Within rMS-RPBEl, La substituting for Sr (12-fold site) in Sr3In11 (C2/m) (1 in 6) (remark: doubtful: it includes the strain energy of another functional's geometry) is found to have a substitution energy of -0.2 eV.

Within EAM (force field), PdNi5Co2 (No. 6) is found to have a transverse sound velocity v_t of the polycrystalline aggregate of 2.709 km/s and a Debye temperature from elastic constants of 399.9 K.

VCoS3 (No. 11) was studied in PBEsol (remark: without LO-TO splitting), where its top zone-centre optical mode equals 446 cm⁻¹.

In the lab, PtSe2 (1T monolayer, P-3m1) shows a band gap of 1.79 eV (monolayer, film, scanning tunneling spectroscopy). A sheet of PtSe2 (R-3m) (1 layer) was studied in MS-PBEl, where its calculated E_g equals 1.5 eV.

Hf2PtAl2 (P4/mbm) was studied in OFR2, where its DOS within ~0.4 eV of E_F equals 0.399 states/eV per atom.

A Pt substitutional on Au (14-fold site) in CuAu3Mg4 (No. 166) (1 in 12) was studied in OFR2, where its DOS within ~0.4 eV of E_F equals 0.281 states/eV per atom.

Within r2SCAN, an Au substitutional on Mn in tetragonal perovskite MnKF3 (No. 140) (1 in 8) is found to have a lattice parameter a of 5.900 Å, a lattice parameter c of 8.465 Å, a ⟨d_NN⟩ (dopant site, 6-fold coordination) of 2.335 Å and a relative change in volume per atom of 1.760 %.

The (100) surface of PdTe5 (P2/m) (20.3 Å film) was studied in r2SCAN+SOC, where its DOS within ~0.2 eV of E_F equals 0.457 states/eV per atom.